- WPb2CaO6 [C2/m]: HSE06 calculated minimum direct energy gap 3.438 eV
- ordered AgBiS1.5Se0.5 [C2]: AK13 calculated minimum direct energy gap 1.310 eV
- Li9NSe3 [Pm-3m], cell parameters taken from Li9NS3: DSH calculated minimum direct energy gap 3.856 eV
- AlGaInP3 [Pmm2], cell parameters taken from InGaAlAs3: HISS calculated minimum direct energy gap 2.075 eV
- ordered In0.5Al0.5P0.5Sb0.5 [R3m]: HISS calculated minimum direct energy gap 0.702 eV
- NbTlOBr4 [C2], shear strain of +3.6% between the [010] and [100] directions: LDA calculated minimum direct energy gap 1.310 eV
- Cd2Mg3ZnSe6 [P1]: PBEsol calculated minimum direct energy gap 1.517 eV
- Al2ZnGeO6 [R3]: DD-r2SCANH calculated minimum direct energy gap 7.153 eV
- ZrZnO3 [Pnma]: r2SCAN calculated minimum direct energy gap 3.792 eV
- MgCa2S3 [Immm]: HSE06 calculated minimum direct energy gap 4.266 eV
- KTaO3 [R-3]: HSE06 calculated minimum direct energy gap 6.355 eV; vs experimental value: KTaO3 (Pm-3m): smallest direct gap = 4.15 eV (295 K, spectroscopic ellipsometry)
- Ga5As3Se3 [Pmm2], cell parameters taken from Ga5P3Se3: PBEsol+D3(BJ) calculated minimum direct energy gap 0.679 eV; vs experimental value: unstrained Ga2.5As1.5Se1.5 (alloy, sphalerite, F-43m): band gap = 1.6 eV (conductivity and Hall vs temperature)